First-principles data

| formula | symmetry | case | theory | remark | result | measured |
|---|---|---|---|---|---|---|
| AlNbCo6 | P4/mmm | - | DFT (LDA) | - | ρ 9.085 g/cm3; mean nearest-neighbour distance 2.448 Å; unit-cell edge length a 3.543 Å; lattice parameter c 6.895 Å; average nearest-neighbor distance at the 12-coordinate Al site 2.454 Å | - |
| ZrPd5 | F-43m | on the lattice of ZrCu5 | DFT-PBEsol | - | mean nearest-neighbour distance 2.536 Å; Pd-site bond distance averaged over the first neighbor shell 2.581 Å | - |
| HfTi₃N₄ | C2/m, #12 | under biaxial strain of +2.4% in the (100) plane | DFT-PBE | - | mean density of states in a window of roughly ±0.4 eV centred on E_F 0.408 states/eV per atom; energy relative to the unstrained structure 18.27 meV/atom; average in-plane stress (σ_xx + σ_yy)/2 (tensile > 0) 11.56 GPa | - |
| Co₃Ni | P2/m, #10 | - | MACE-MPA-0 (machine-learned potential) | - | cell volume per atom 10.9 Å³/atom | - |
| Sc₂Pt₃Si₂ | Pbam, #55 | under biaxial strain of +0.75% in the (010) plane | DFT-PBE | - | cell volume per atom 16.5 Å³/atom | unstrained Sc2Pt3Si2 (Pbam): volume 15.87 Å³/atom (298 K, diffraction) |
| alpha-TeO₂ | - | under biaxial strain of -3% in the (100) plane | DFT-PBEsol | - | lattice parameter c 7.224 Å; ρ 6.305 g/cm3; mean nearest-neighbour distance 1.922 Å; min. O–1NN distance 1.921 Å; longest O–X distance (X = first-shell neighbor) 2.139 Å; out-of-plane strain normal to (100) 3.228 % | unstrained TeO2 (paratellurite, tetragonal, P41212): a = 4.81, c = 7.613 Å; unstrained TeO2 (α (paratellurite), P41212): density 6 g/cm³ (single crystal) |
| WMo3S8 | Pmm2 | - | PBE+D3(BJ) | - | formation energy from the elements -1.00 eV/atom | - |
| BN | P-6m2 | +3% biaxial strain in the (0001) plane | GLLB-SC | doubtful | harmonic mean of the directional hole effective masses 1.597 m₀ | - |
| KAg3O2 | P-3m1 | - | revPBE | - | calculated E_g 1.27 eV | - |
| HgB2ZrO6 | R-3 | - | DFT-PBE | - | ρ 5.788 g/cm3; mean nearest-neighbour distance 1.565 Å; unit-cell edge length a 5.019 Å; lattice parameter c 16.16 Å; average nearest-neighbor distance at the 6-coordinate Hg site 2.453 Å | - |
| MgZnO₂ | Pmn2₁, #31 | -1.6% uniaxial strain parallel to [001] | DFT-PBE | - | unit-cell edge length a 3.315 Å; b 11.44 Å; lattice parameter c 5.144 Å; ρ 4.145 g/cm3; mean nearest-neighbour distance 1.989 Å; min. O–1NN distance 1.979 Å | - |
| Ga₂Al₂N₃Sb | Pm, #6 | under biaxial strain of -0.75% in the (001) plane | DFT-r2SCAN | - | unit-cell edge length a 4.493 Å; b 3.167 Å; lattice parameter c 8.274 Å; ρ 5.040 g/cm3; mean nearest-neighbour distance 1.997 Å; min. N–1NN distance 1.812 Å | - |
| cubic BaZrO₃ | Pm3̄m, #221 | under biaxial strain of +4.5% in the (001) plane | DFT (LDA) | - | calculated E_g 2.71 eV | unstrained BaZrO3 (cubic perovskite, Pm-3m): band gap 5.33 eV |
| Cd₂Mg₂S₃Se | P3m1, #156 | - | DFT-PBEsol | - | formation energy from the elements -0.97 eV/atom | - |
| Zr₃W₃Al₂C₄ | P3m1, #156 | - | PET-OMat-S (machine-learned potential) | - | elastic tensor component C44 137.7 GPa | - |
| HoFe₆Co₆C₆ | R3̄m, #166 | - | DFT-PBE | - | unit-cell edge length a 9.177 Å; lattice parameter c 7.367 Å | - |
| Hf2SSeTe2 | Cm | - | PBE+D3(BJ) | - | mean density of states in a window of roughly ±0.4 eV centred on E_F 0.202 states/eV per atom | - |
| B2 NiAl | - | -1% uniaxial strain parallel to [111] | EAM (force field) | - | cell volume per atom 11.3 Å³/atom | unstrained NiAl (Pm-3m): volume 11.96 Å³/atom (diffraction) |
| GeSi₅ | Cm, #8 | biaxially strained by +2.4% in the (001) plane, cell otherwise fixed | GFN1-xTB (tight binding) | - | energy relative to the unstrained structure 14.10 meV/atom; average in-plane stress (σ_xx + σ_yy)/2 (tensile > 0) 3.602 GPa | - |
| GaAl₃N₄ | Cm, #8 | - | DFT-PBE | - | calculated E_g 3.35 eV | Al0.75Ga0.25N (alloy, wurtzite, P63mc): band gap 5.25 eV (film, 300 K, deep-UV photoluminescence) |
| MoReTe4 | P-6m2 | - | SCAN | - | net magnetization 0.14 Bohr magnetons per atom | - |
| MgCdS₂ | P3m1, #156 | - | PBEsol+D3 | - | calculated E_g 1.97 eV | - |
| Sn3SeTe2 | P-3m1 | -0.75% biaxial strain in the (0001) plane | DFT-PBE | - | cell volume per atom 31.2 Å³/atom | - |
| Ba₃IrMn₂O₉ | R3m, #160 | - | DFT-PBE | doubtful | mean density of states in a window of roughly ±0.4 eV centred on E_F 0.303 states/eV per atom; spin polarization near the Fermi level -44.58 % | - |